Calculated properties

## palladium zinc antimonide Pd₈Zn₂Sb [#12]
GGA-PBEsol results
cell volume per atom: 14.8 A^3/atom

## zirconium platinum germanide ZrPtGe [#62]
PET-OMAD-S (machine-learned potential) results
cell volume per atom: 16.8 A^3/atom
experiment: volume 16.91 Å³/atom (295 K, diffraction)

## Y₂Ge₂O₇ [#12]
mBEEF results
cell volume per atom: 14.1 A^3/atom
experiment: Y2Ge2O7 (P41212): volume 13.02 Å³/atom (diffraction)

## Ca-Rh compound Ca₃Rh [#62]
r²SCAN results
cell volume per atom: 29.7 A^3/atom

## Fe-Ir-Zn compound FeIr₃Zn₂ [#65]
GGA-PBEsol results
cell volume per atom: 13.3 A^3/atom

## Tb-Zn compound TbZn₃ [#62]
SevenNet-l3i5 (machine-learned potential) results
cell volume per atom: 18.7 A^3/atom

## Ag-Au-In compound AgAu₃In₈ [#89]
HSE03 results
cell volume per atom: 22.5 A^3/atom

## pyrochlore Ta₂Pb₂O₇
HSE results
cell volume per atom: 14.0 A^3/atom

## KHS [#9]
MACE-MPA-0 (machine-learned potential) results
cell volume per atom: 30.0 A^3/atom

## Al₂Ga₃P₂Sb₃ [#8]
GGA-PBEsol results
cell volume per atom: 25.0 A^3/atom

## SrBa₅S₅O [#8]
r²SCAN results
cell volume per atom: 30.3 A^3/atom

## Ru-Ni-Cu compound Ru₂Ni₂Cu [#164]
PET-OMat-S (machine-learned potential) results
cell volume per atom: 12.4 A^3/atom

## In₂ZnSe₃S [#8]
PET-OMat-S (machine-learned potential) results
cell volume per atom: 27.5 A^3/atom

## calcium nickel silicide CaNiSi₂ [#194]
GGA-PBEsol results
cell volume per atom: 16.8 A^3/atom

## ordered Mg₀.₅Hg₀.₅O [#15]
r²SCAN results
cell volume per atom: 13.0 A^3/atom

## hafnium platinum oxide HfPt₂O₆ [#162]
SevenNet-0 (machine-learned potential) results
cell volume per atom: 11.7 A^3/atom